{"formula": "ScAs2P3", "sg": "P21/m", "xc": "r2SCAN", "volume [Å³/atom]": 20.0}
{"formula": "full-Heusler Co2TiSi", "case": "NSP calculation", "xc": "r2SCAN", "volume [Å³/atom]": 11.4}
{"formula": "KSnBiAs2", "sg": "P3m1", "xc": "r2SCAN+rVV10", "volume [Å³/atom]": 29.9}
{"formula": "Li2MgSi", "sg": "F-43m", "xc": "r2SCAN", "volume [Å³/atom]": 16.1}
{"formula": "CsY(SeO3)2", "sg": "Pa-3", "xc": "r2SCAN", "volume [Å³/atom]": 17.4, "lab value": "volume = 17.10 Å³/atom (298 K, diffraction)"}
{"formula": "MoP", "sg": "P6_3/mmc", "xc": "PBEsol", "volume [Å³/atom]": 14.1, "lab value": "MoP (P-6m2): volume = 14.35 Å³/atom (diffraction)"}
{"formula": "Zr2Al4C5", "sg": "R-3m", "xc": "r2SCAN+rVV10", "volume [Å³/atom]": 12.0, "lab value": "Zr2Al4C5 (R3m): volume = 11.86 Å³/atom (diffraction)"}
{"formula": "Hg2UO4", "sg": "P2/m", "xc": "r2SCAN+rVV10", "volume [Å³/atom]": 17.5}
{"formula": "RbNbB2O6", "sg": "Cc", "xc": "r2SCAN", "volume [Å³/atom]": 13.9, "lab value": "RbNbB2O6 (Pc): volume = 13.71 Å³/atom (diffraction)"}
{"formula": "perovskite CsCaF3", "xc": "r2SCAN", "volume [Å³/atom]": 18.4}
{"formula": "RbBiMo2O8", "sg": "Pccm", "xc": "r2SCAN+rVV10", "volume [Å³/atom]": 15.5}
{"formula": "MgBeAs", "sg": "P4/nmm", "xc": "r2SCAN", "volume [Å³/atom]": 17.4}
{"formula": "B3PS2", "sg": "R3m", "xc": "r2SCAN+rVV10", "volume [Å³/atom]": 13.0}
{"formula": "Ta2O5", "sg": "I-4", "xc": "PBEsol", "volume [Å³/atom]": 13.7, "lab value": "Ta2O5 (Pmmm): volume = 12.73 Å³/atom (diffraction)"}
{"formula": "ordered BiBr0.5Cl2.5", "sg": "C2/m", "xc": "r2SCAN+D4", "volume [Å³/atom]": 31.1}
{"formula": "Sc2MoC2N", "sg": "P6_3/mmc", "xc": "PBEsol", "volume [Å³/atom]": 10.9}